HSE06@PBE gives the (010) facet of ordered Ge0.5Si0.5O2 (P2_1/c) (t_film = 4.4 Å) a calculated lowest direct band-gap energy E_dir of 4.803 eV.

r2SCAN gives the (11-20) facet of ordered InAs0.5Sb0.5 (R3m) (t_film = 11.2 Å) a calculated lowest direct band-gap energy E_dir of 0.878 eV. As measured, InAs0.5Sb0.5 (alloy, zinc blende, F-43m) has a band gap of 0.11 eV (film, 5 K, magneto-infrared transmission).

PBE0@PBE predicts that a sheet of WMoSe4 (Cm) (2 layers) has a calculated lowest direct band-gap energy E_dir of 2.581 eV. When bulk WMoSe4 (alloy, P63/mmc) is measured, the smallest direct gap is 1.56 eV (optical absorption at room temperature).

HSE06@PBE gives ordered Ga0.25Al0.75N (P3m1) a calculated lowest direct band-gap energy E_dir of 4.508 eV. Experimentally, Ga0.25Al0.75N (alloy, wurtzite, P63mc) has a band gap of 5.25 eV (film, 300 K, deep-UV photoluminescence).

revPBE gives the (11-20) facet of ordered Cd0.5Zn0.5Se (R3m) (t_film = 6.1 Å) a calculated lowest direct band-gap energy E_dir of 1.894 eV. Measurements on bulk Cd0.5Zn0.5Se (alloy, F-43m) find a band gap of 2.1 eV (experimental value quoted from Adachi's 2009 compilation).

HSE06@PBE predicts that the (001) facet of magnesium ditantalate (MgTa2O6) (P4_2/mnm) (t_film = 13.9 Å) has a calculated lowest direct band-gap energy E_dir of 4.734 eV. In experiments on bulk MgTa2O6 (P42/mnm), the band gap is 4.28 eV (absorption edge in optical transmission).

PBEsol gives ordered Mg0.5Zn0.5O (R-3m) a calculated lowest direct band-gap energy E_dir of 2.227 eV. When Mg0.5Zn0.5O (alloy, P63mc) is measured, the band gap is 4.5 eV (film).

HSE06@PBE gives the (010) facet of ferroelectric orthorhombic zirconium(IV) oxide (t_film = 15.2 Å) a calculated lowest direct band-gap energy E_dir of 5.276 eV. Experiment gives bulk ZrO2 (monoclinic, P21/c) a smallest direct gap of 5.3 eV (electron energy loss spectroscopy).